Simulation summary

| Crystal | Symmetry | Functional | Remark | Volume per atom [Å³/atom] | experiment |
|---|---|---|---|---|---|
| Sc4Ta2BC3 | P1 | PET-OMat-S (machine-learned potential) | - | 15.1 | - |
| ThSi2-type USi$_2$ | - | r2SCAN+SOC | - | 17.6 | volume 18.14 Å³/atom (diffraction) |
| SnBa$_2$Te$_3$ | C2/c, No. 15 | GGA-PBEsol | - | 38.9 | - |
| VTi$_2$C | P6$_3$/mmc, No. 194 | GGA-PBEsol | - | 12.9 | - |
| LuFrS$_2$ | R$\bar{3}$m, No. 166 | mBEEF | - | 28.8 | - |
| Al$_2$MgSe$_2$Te$_2$ | C2, No. 5 | PET-OMat-S+D3(BJ) (machine-learned potential) | - | 28.1 | - |
| GaAlSSe$_2$ | Cc, No. 9 | GGA-PBEsol | doubtful: it relaxed to a cell whose proportions differ from the given one's by over 8% | 23.6 | - |
| InAsO$_4$ | I4$_1$/amd, No. 141 | HSE | - | 12.1 | - |